formula; space group; system; method; remark; result; measured
hexagonal LaRe3Si2; P6/mmm, No. 191; -; DFT (PBEsol); doubtful: the k-mesh, or the interpolation on it, may be too coarse; density of states within about 0.2 eV of the Fermi level 0.823 states/eV per atom; -
rhombohedral ordered Mg0.625Zn0.375O; R3m, No. 160; +1% (0001) biaxial strain; rigid-ion Morse (force field); -; volume 9.6 Å³/atom; -
FeOCl-type titanium nitride bromide; -; -; DFT (LDA); -; volume 17.0 Å³/atom; volume = 18.26 Å³/atom (diffraction)
monoclinic PtPdTeSe3; Pc, No. 7; +3% (001) biaxial strain; DFT (r2SCAN); -; density of states within about 0.4 eV of the Fermi level 0.199 states/eV per atom; -
monoclinic Y3Sc4AlN8; Pm, No. 6; -; DFT (PBE); -; "density 4.862 g/cm³; mean distance to the nearest neighbour 2.222 Å; lattice constant a 5.759 Å; lattice constant b 3.256 Å; lattice constant c 10.80 Å; β of the conventional cell 99.17 °"; -
hafnium(IV) selenide; -; nanosheet; DFT (r2SCAN); -; calculated smallest direct gap 1.823 eV; -
monoclinic Ti2CuAl3; Cm, No. 8; +1.5% (010) biaxial strain; DFT (r2SCAN); -; volume 15.3 Å³/atom; -
Co4FePt3; I4/mmm; +2% biaxial strain in the (001) plane; DFT (PBEsol); -; strain normal to the (001) plane -2.420 %; -
orthorhombic ordered WSe1.5Te0.5; Imm2, No. 44; -; PBE+D3(BJ); doubtful; mean electron mass 0.47 m_e; -
cubic Ag3NbS4; P-43m, No. 215; -; MACE-MPA-0 (machine-learned potential); -; bulk modulus 22 GPa; -
WC-type vanadium monocarbide; -; +1% (0001) biaxial strain; WC; -; lowest optical phonon at the zone centre (negative if imaginary) 506.5 cm⁻¹; -
orthorhombic AuTe2I; Pmma, No. 51; -1% (001) biaxial strain; SevenNet-l3i5 (machine-learned potential); -; "energy relative to the unstrained cell 0.550 meV/atom; mean in-plane stress, positive in tension -0.266 GPa"; -
Ba2Bi2O5; P21/c; -; MS2; -; calculated band gap 2.14 eV; -
SnZnSSe; -; nanosheet, in-plane uniaxial ε = +2%, ⊥ shortest lattice translation; DFT (PBE); doubtful: it relaxed to a cell whose proportions differ from the given one's by over 8%; electron affinity 4.51 eV; -
hexagonal ordered Hf0.5Zr0.5Ni3; P-6m2, No. 187; +2% strain applied along the [11-20] axis; DFT (PBE); -; "density of states within about 0.2 eV of the Fermi level 0.267 states/eV per atom; energy relative to the unstrained cell 3.124 meV/atom"; -
cubic ordered Sn0.125Si0.875; P-43m, No. 215; -; B3LYP; -; calculated smallest direct gap 1.307 eV; -
tetragonal Pb3Ti2SiO9; P4/mmm, No. 123; -; revPBE; -; energy of formation -2.11 eV/atom; -
tetragonal Sr2CoMnO5; P4/mmm, No. 123; -; revPBE; -; volume 13.0 Å³/atom; -
orthorhombic Ru2AsS; Pmm2, No. 25; external pressure of 5 GPa; DFT (PBEsol); -; volume 14.7 Å³/atom; -
HfSnSe2Te2; -; nanosheet, both in-plane lattice constants changed by +1.5%; DFT (PBE); doubtful; work function 5.52 eV; -
In7GaAsSb7; R3m; +2.4% uniaxial strain along [0001]; DFT (PBE); -; mean transverse strain -0.499 %; -
orthorhombic ordered Ga1.5Al0.5NAs; Cmm2, No. 35; +2% (001) biaxial strain; DFT (PBEsol); doubtful; density of states within about 0.2 eV of the Fermi level 0.099 states/eV per atom; -
tetragonal Pb2ZrSnO6; P4/mmm, No. 123; external pressure of 8 GPa; DFT (r2SCAN); -; "lattice constant a 4.075 Å; lattice constant c 8.085 Å; density 8.909 g/cm³; mean distance to the nearest neighbour 2.186 Å; shortest distance from Pb to its first shell of neighbours 2.848 Å; longest distance from Pb to its first shell of neighbours 2.892 Å"; -
SnGeSi6; R3m; at 3 GPa; PET-MAD-S 1.6 (machine-learned potential); -; volume 21.3 Å³/atom; -
AlGa2N3; Imm2; +1.5% biaxial strain in the (001) plane; rev-vdW-DF2; -; volume 11.4 Å³/atom; -
KScSn2O6; P4/mmm; -; DFT (r2SCAN); without LO-TO splitting; top optical phonon 849 cm-1; -
monoclinic TiNiGeSi; Pm, No. 6; +2% strain applied along the [100] axis; DFT (PBEsol); -; "longest distance from Si to its first shell of neighbours 2.872 Å; mean transverse strain -0.734 %"; -
orthorhombic Cd2MnO4; Fmmm, No. 69; -; DFT (PBEsol); -; volume 11.2 Å³/atom; -
tausonite (strontium titanium oxide); -; -1% (001) biaxial strain; DFT (r2SCAN); -; calculated band gap 2.33 eV; unstrained SrTiO3 (Pm-3m): band gap = 3.2 eV (298 K)
trigonal CdMn2Te3; P3m1, No. 156; -1% strain applied along the [0001] axis; DFT (PBEsol); -; net moment 0.00 μB/atom; -
rock-salt NbC; Fm-3m; -; DFT (PBEsol); -; volume 11.0 Å³/atom; volume = 11.16 Å³/atom (diffraction)
trigonal GaAlNAs; P3m1, No. 156; -; PET-OMAD-S (machine-learned potential); -; volume 16.1 Å³/atom; -